Simulation summary

Nb2CN in R-3m, +1.6% uniaxial strain along [0001], other dimensions held / PBE / lowest zone-center optical phonon frequency (negative if imaginary): 154.9 cm-1
MgO6Zn5 in No. 8, ε_biax = +0.8% in the (001) plane / LDA / me*: 0.18 m_0
Ag4NiPdSn2 in No. 6 / revTPSS / calculated band gap: 0.00 eV
ordered Ga0.75Al0.25N in No. 156, -1% [0001] uniaxial strain / GW (G₀W₀@PBE) / calculated band gap: 3.46 eV; vs expt.: Ga0.75Al0.25N (alloy, P63mc): band gap = 3.95 eV (film, 106 nm, 300 K, spectroscopic ellipsometry)
ordered Ba0.5Ca0.5MgZn in No. 38, ε_biax = -1% in the (100) plane / PBE / calculated band gap: 0.00 eV
In6Se7 in No. 11 / HSE06 / calculated minimum direct band gap: 0.498 eV; vs expt.: smallest direct gap = 0.81 eV (20 K, microthermoreflectance)
ordered In0.5Ga0.375Al0.125N in No. 156, ε_biax = -0.5% in the (11-20) plane / r2SCAN / mean atomic volume: 13.3 Å³ per atom
CrO8S2Tl in No. 150 / r2SCAN / magnetization M: 0.00 μB per atom